| compound | space group | case | functional | remark | result | experiment |
|---|---|---|---|---|---|---|
| CaV2O6 | C2/m | - | DFT-r2SCAN | - | ΔEf -2.81 eV per atom | formation enthalpy -2330 kJ/mol (298 K) |
| AlAg2BS4 | I-4 | - | r2SCAN+rVV10, without spin-orbit coupling, averaged at 300 K, over all directions | - | direction-averaged hole mass 1.11 m0 | - |
| PdTa11Si24 | C2 | (0 1 0) face | DFT-r2SCAN | - | specific surface energy 2.11 J m-2 | - |
| ZnSiAsP | I212121 | - | DFT-HSE06 | - | ΔEf -0.32 eV per atom | - |
| brownmillerite In2Sr2O5 | - | - | r2SCAN+rVV10 | - | density 5.80 g cm⁻³; energy relative to the most stable decomposition products 61 meV per atom; crystal binding energy relative to isolated atoms 5.02 eV per atom | - |
| CuEuH3 | Pm-3m | - | DFT-r2SCAN | - | compression modulus 80 GPa | - |
| famatinite Cu3SbS4 | I-42m | (1 0 2) face | RPBE | - | WF 5.17 eV | - |
| SnHgCu2Se2S2 | C2 | Pt interstitial (Pt(i)) | the study of a defect (r2SCAN, against HSE06's band edges) | - | formation energy of the defect with the Fermi level at mid-gap, under growth conditions that favour it 2.22 eV; formation energy of the interstitial with the Fermi level at midgap, referenced to the pure element 1.21 eV | - |
| Li4Ge5O12 | P-1 | - | r2SCAN+rVV10 | - | average volume per atom 9.7 Å^3/atom | volume 9.88 Å³/atom (diffraction) |
| InSc2N | P63/mmc | (10-12) face | DFT-r2SCAN | - | specific surface energy 1.42 J m-2 | - |
| HfGeTe4 | Cmc21 | - | HSE06+D3 | - | total magnetic moment per atom 0.00 μ_B/atom | - |
| ZrLi2O3 | C2/c | - | r2SCAN+rVV10 | - | total magnetic moment per atom 0.00 μ_B/atom | - |
| hexagonal GaYO3 | P63cm | - | DFT-r2SCAN | - | average volume per atom 12.3 Å^3/atom | - |
| CaLaGaMoO6 | Pc | - | r2SCAN+U | the magnetic order is undecided | largest site-resolved magnetic moment 1.08 μB; saturation magnetization 0.19 T; energy gain of the FM state over the most stable alternative spin configuration 1 meV per magnetic atom | - |
| ErBiO3 | R3c | (10-10) surface | r2SCAN+rVV10 | - | specific surface energy 1.19 J m-2 | - |
| Al20Cr2Zr | Fd-3m | - | DFT-r2SCAN | - | largest site-resolved magnetic moment 1.70 μB; saturation magnetization 0.10 T; magnitude of the spin polarization at the Fermi level 9 %; energy gain of the FM state over the most stable alternative spin configuration 63 meV per magnetic atom | - |
| Mn2Ca2C2N | C2/m | - | DFT-r2SCAN | - | largest site-resolved magnetic moment 1.79 μB; saturation magnetization 0.00 T; magnitude of the spin polarization at the Fermi level 0.00 %; energy gain of the FM state over the most stable alternative spin configuration -148 meV per magnetic atom | - |
| Sc4N3 | R-3m | - | DFT-r2SCAN | - | elongation of the equilibrium crystal habit 1; flatness of the equilibrium crystal shape 1.08; area-weighted mean surface energy from the Wulff construction 1.394 J m-2; ΔEf (5 nm particle) -1.709 eV per atom | - |
| Fe8Cu16SbSi7Se32 | C2 | - | DFT-r2SCAN | - | ΔEf -0.35 eV per atom | - |
| In3PTe3 | Pmn21 | (1 1 0) face | DFT-r2SCAN | - | VBM depth below vacuum 5.65 eV | - |
| Zn2CdO3 | Cmc21 | - | DFT-HSE06 | - | calculated minimum direct band gap 1.86 eV; calculated Eg (with SOC) 1.85 eV | - |
| Sn3BaO4 | P-62c | - | DFT-r2SCAN | - | average volume per atom 19.5 Å^3/atom | - |
| V6TaBiSr4O22 | P1 | - | DFT-r2SCAN | - | ΔEf -2.81 eV per atom | - |
| TaPd23Sb12Te12 | R3 | - | DFT-r2SCAN | - | ΔEf -0.37 eV per atom | - |
| defect chalcopyrite Ga2MnS4 | - | start: HSE06 | spin-polarised G0W0 from HSE06 | - | HSE06+G0W0 offset of the lowest empty d level above the conduction band minimum 0.51 eV | - |
| Pd6Ag2S | Fm-3m | - | DFT-r2SCAN | - | shear modulus μ 23 GPa; Young's modulus 66 GPa | - |
| LaAuO3 | Pbcm | - | DFT-r2SCAN | - | average volume per atom 15.1 Å^3/atom | volume 15.02 Å³/atom (diffraction) |
| NaInSi2O6 | C2/c | - | DFT-r2SCAN | - | calculated minimum direct band gap 4.61 eV | - |
| Er3As2Te | P-3m1 | (10-12) face | DFT-r2SCAN | on (10−12), with the saddle 0.23 eV below the gas | ΔE‡_diss from H2O(g) (r²SCAN) 0.00 eV | - |
| Mn3Ni34O40 | I4/mmm | - | r2SCAN+U | - | largest site-resolved magnetic moment 2.66 μB; saturation magnetization 0.05 T; energy gain of the FM state over the most stable alternative spin configuration -96 meV per magnetic atom | - |
| Bi2Pb2Ba | R-3m | (0001) face | RPBE | - | RPBE ΔE_ads(*H) 1.12 eV | - |
| Sn15HfZn8O40 | Cm | - | r2SCANh | - | ΔEf -1.82 eV per atom | - |